Calculated properties

SrRh2Ge2 [I4/mmm], (101) surface, 7.9 Å film by PBE => calculated electronic band gap 0.00 eV
ZrN [P63/mmc], P substituting for N, 5.56% P by r²SCAN => density of states within about 0.4 eV of the Fermi energy 0.261 states/eV per atom
ZnMg3O4 [C2/m] by PBE0 => calculated maximum gap around the Fermi energy 5.532 eV, calculated highest occupied to lowest unoccupied eigenvalue gap 5.532 eV
(100) ReTaSi4 surface [C2/m], 7.9 Å film by PBE => density of states within about 0.2 eV of the Fermi energy 0.577 states/eV per atom
3R-molybdenum(IV) sulfide by r²SCAN => calculated electronic band gap 0.87 eV
GaTlSeTe [P-3m1] by PBE+D3(BJ) => formation energy per atom -0.19 eV atom⁻¹
(010) AgW4 surface [Fmmm], 8.9 Å film by PET-OMat-S (machine-learned potential) => E_surf 2.43 J/m2
Hf3CN2 [P21/m] by r²SCAN => cell parameter a 5.584 Å, b lattice parameter 3.221 Å, c lattice constant 7.881 Å, calculated density 13.48 g cm⁻³, mean distance to the closest neighbouring atom 2.253 Å, lattice angle β of the conventional cell 90.03 °
Hf2SSe3 [P-3m1] by HSE06@PBE => calculated lowest direct bandgap 1.457 eV [experimental value: Hf2SSe3 (alloy, P-3m1): band gap 1.35 eV (300 K, optical absorption edge)]
MoNb3Ta4C6 [Pm] by PBE (remark: doubtful: it includes the strain energy of another functional's geometry) => E_mix (ref. Ta2Nb2C3 and Ta2Mo2C3, both R3m) -42.99 meV per atom
(10-10) NiAs-type magnesium telluride surface [P6_3/mmc], 14.7 Å film by AM05 => E_surf 0.51 J/m2
WMoSeS3 [P3m1] by GFN1-xTB (tight binding) => incompressibility 57 GPa
CuCs2F6 [Fm-3m] by TPSS => largest local magnetic moment (spin contribution) 0.495 μB
(001) W2Ta surface [Fmmm], 20.3 Å film by PBE => work function Φ 4.49 eV
Ir2SbAsS2 [P21], Si substituting for Sb, 1 in 4 by PET-OMat-S (machine-learned potential) => substitutional energy -0.31 eV
δ-molybdenum mononitride [P6_3mc] by r²SCAN => density of states within about 0.4 eV of the Fermi energy 0.375 states/eV per atom